First-principles data

crystal  space group  system  theory  remark  calculated VBM–CBM gap [eV]  measured
niobium diselenide (NbSe2)  -  2D slab, -2.4% uniaxial strain in its plane, at right angles to a shortest lattice vector  PBEsol  -  0.00  -
Sc2Zn2CP2  P-6m2, No. 187  -3.6% biaxial strain in the (0001) plane, other dimensions held  PBE  -  0.00  -
ordered Cd0.75Mg0.25Se  R-3m, No. 166  -  PBEsol  -  0.00  -
ScBN2  P3m1  on the lattice of InBN2  PBEsol  -  1.68  -
BaAg2TiSe4  I222, No. 23  -3% biaxial strain in the (010) plane  r²SCAN  -  0.28  -
ordered SnS0.5Te0.25Se0.25  Pm, No. 6  at 1.5 GPa  HSE06  -  0.52  -
CaZnO2  P3m1, No. 156  +2% biaxial strain in the (0001) plane  PBE0@PBE  -  4.54  -
ZnSc2O4 spinel  -  -1% biaxial strain in the (001) plane  B3LYP  -  5.22  -
Co3Pd  C2/m, No. 12  spins ferromagnetic  RPBE  -  0.00  -
Li2ClBr  R-3m  +1.5% shear strain between [1-100] and [0001]  LDA  -  5.17  -
GeSi5  I-4m2  -1.5% biaxial strain in the (110) plane  GW (G₀W₀@PBE)  doubtful: the step to a band edge, which was taken from another method's bands, may not hold here  0.85  -
GaAl2AsSb2  P3m1, No. 156  -1.5% biaxial strain in the (0001) plane  GW (G₀W₀@PBE)  -  0.77  -
ordered Ge0.75Si0.25  P3m1, No. 156  -1.5% uniaxial strain along [0001]  HSE06  -  0.50  -
Nb2BAs  P63/mmc, No. 194  -  r²SCAN  -  0.00  -
strontium zirconate (SrZrO3)  Pnma, No. 62  -3% uniaxial strain along [010], other dimensions held  LDA  -  3.72  -
disilicon dinitride oxide (Si2N2O)  Cmc21, No. 36  +1.2% uniaxial strain along [100]  HSE06@PBE  -  6.49  -
brannerite-type zinc metavanadate  -  -2.4% biaxial strain in the (001) plane, other dimensions held  optB88-vdW  -  2.21  unstrained ZnV2O6 (C2/m): band gap 2.09 eV (powder, diffuse reflectance)
wurtzite ZnSe  P63mc  -  HSE06@PBE  -  2.41  band gap 2.8 eV (wurtzite, 0 K, direct)
ordered BaZr0.5Ti0.5O3  P4/mmm, No. 123  +2.4% uniaxial strain along [110], other dimensions held  PBEsol  -  1.68  unstrained BaZr0.5Ti0.5O3 (alloy, Pm-3m): band gap 3.3 eV (diffuse reflectance)
Cu3In5  Pm, No. 6  -0.5% biaxial strain in the (001) plane  PBEsol  -  0.00  -
MoHfP2  P-3m1, No. 164  +1.2% uniaxial strain along [11-20]  PBE  -  0.00  -
cubic perovskite barium zirconate  -  +3% biaxial strain in the (001) plane  RPBE  -  2.94  unstrained BaZrO3 (cubic perovskite, Pm-3m): band gap 5.3 eV
Mg2PBr  P3m1, No. 156  -  HSE06  -  2.63  -
zirconium diselenide (ZrSe2)  I-42d, No. 122  -  PBE  -  1.72  ZrSe2 (1T, P-3m1): band gap 1.1 eV
ordered In0.25Ga0.25Al0.5As0.75Sb0.25  P21, No. 4  -  PW91  -  0.50  -
cupric oxide (CuO)  P42/mmc, No. 131  -4.5% biaxial strain in the (001) plane, other dimensions held  PBE  -  0.00  -
InGa5P5As  P3m1, No. 156  +2% uniaxial strain along [0001]  PBE  -  0.55  -
Ir2GaSb  P-6m2, No. 187  +4.5% shear strain between [11-20] and [1-100]  LDA  -  0.00  -
strontium titanate (SrTiO3)  I4/mcm, No. 140  on the lattice of SrHfO3  PBE  -  1.54  unstrained SrTiO3 (perovskite, I4/mcm): band gap 3.22 eV (single crystal, 8 K, photoluminescence)
body-centered tetragonal zinc oxide  -  -  PBE  -  0.86  ZnO (hexagonal, P63mc): band gap 3.35 eV
α-quartz GeO2  P3221  +1.5% biaxial strain in the (11-20) plane, other dimensions held  PBE0@PBE  -  5.75  unstrained GeO2 (hexagonal, quartz type, P3121): band gap 6.6 eV
Ge2SbScTe5  P3m1  on the lattice of Ge2SbGaTe5  HSE06  doubtful: the step to a band edge, which was taken from another method's bands, may not hold here  0.50  -